Calculated properties

SrNi2F6 (space group P-31m)
functional: DFT (LDA)
largest atomic spin magnetic moment: 1.641 μB

Mg2CdS2Se (space group Cmc21)
functional: DFT-PBEsol
remark: without LO-TO splitting
highest optical phonon frequency at Γ: 342 1/cm

Zr2Ta3Ir (space group R-3m)
functional: MACE-MPA-0 (machine-learned potential)
remark: without LO-TO splitting
highest optical phonon frequency at Γ: 116 1/cm

B2 PdLi, +1% isotropic strain within the (111) plane
functional: DFT-r2SCAN
cell length a: 2.973 Å
density: 7.165 g/cm3
average nearest-neighbour interatomic distance: 2.545 Å
shortest Pd nearest-neighbour distance: 2.545 Å
first-shell Pd bond distance (max.): 2.584 Å
relative change in the (111) interplanar spacing: -0.699 %
measured: unstrained PdLi (Pm-3m): a = 2.977 Å (diffraction)

Al2InP3 (space group P3m1), +0.5% isotropic strain within the (0001) plane
functional: DFT-r2SCAN
energy difference ΔE with respect to the unstrained lattice: 0.604 meV/atom
average in-plane normal stress (+ tensile, − compressive): 0.888 GPa

A15 Ti3Ir (space group Pm-3n), +3.6% biaxial strain in the (001) plane, other dimensions held
functional: DFT-PBEsol
density of states within about 0.2 eV of the Fermi energy: 1.403 states/eV per atom
energy difference ΔE with respect to the unstrained lattice: 42.01 meV/atom
average in-plane normal stress (+ tensile, − compressive): 11.31 GPa

Au2CaSrP2 (space group Imm2)
functional: DFT-r2SCAN
highest Γ-point phonon frequency of the simulation cell: 317.4 1/cm
excess enthalpy over a mechanical mixture of P63/mmc SrAuP and P63/mmc CaAuP: 10.14 meV/atom

Mo3TiN4 (space group P-3m1)
functional: DFT-PBEsol
remark: doubtful: the average over energy may be far from the value at the Fermi level itself, and can even change the other way
density of states within about 0.2 eV of the Fermi energy: 0.419 states/eV per atom

Au3Ag4 (space group Immm), +2.4% uniaxial strain along [010]
functional: MACE-MPA-0 (machine-learned potential)
energy difference ΔE with respect to the unstrained lattice: 1.538 meV/atom
axial stress under uniaxial loading (tensile positive): 1.179 GPa

HfTeF2 (space group R3m)
functional: TPSS
atomic volume: 16.2 A^3/atom

Sc5Co4Ni (space group P4/mmm), +1.6% uniaxial strain along [100]
functional: DFT-PBEsol
lowest optical-branch frequency at the BZ center (negative for an imaginary mode): 64.58 1/cm

Cr4NbZr (space group F-43m)
functional: DFT-HSE06
formation energy: 0.71 eV per atom

NbFe4Au (space group F-43m)
functional: DFT-r2SCAN
net magnetization: 1.44 μB/atom

Ir2WTi3 (space group P4/mmm)
functional: DFT-PBEsol
remark: without LO-TO splitting
highest optical phonon frequency at Γ: 302 1/cm

PtY3Mg3Si2 (space group P-62m)
functional: DFT-PBEsol
remark: doubtful: the average over energy may be far from the value at the Fermi level itself, and can even change the other way
density of states within about 0.2 eV of the Fermi energy: 0.413 states/eV per atom

HfCdAg2Se2Te2 (space group Fmm2)
functional: PET-OMAD-S (machine-learned potential)
lowest optical-branch frequency at the BZ center (negative for an imaginary mode): 25.61 1/cm

rutile GeO2 (space group P42/mnm)
functional: DFT (LDA)
static dielectric constant ε_0: 13.2
measured: static permittivity 14.5 (single crystal, in the basal plane, infrared reflectance)

NbW2 (space group Cmme)
functional: LAK
density of states within about 0.2 eV of the Fermi energy: 0.468 states/eV per atom

PbNi5 (space group R32), with the lattice vectors of Pd5Pb
functional: DFT-PBEsol
net magnetization: 0.32 μB/atom

CaCs2Cl2I2 (space group I4/mmm)
functional: DFT (LDA)
remark: doubtful: it includes the strain energy of another functional's geometry
formation energy: -2.18 eV per atom

Ta2Mo (space group P4/mmm)
functional: optB88-vdW
atomic volume: 17.3 A^3/atom

Ga8PAs5Sb2 (space group R3m), with the lattice vectors of Al8PAs5Sb2
functional: DFT-HSE06
calculated band gap: 0.30 eV

Ti3SbGa2N2 (space group P3m1)
functional: DFT-HSE06
density of states within about 0.2 eV of the Fermi energy: 0.317 states/eV per atom

MgV2S2O4 (space group C2/m)
functional: DFT-r2SCAN
⟨d_NN⟩ for O: 1.765 Å
⟨d_NN⟩ for S: 2.072 Å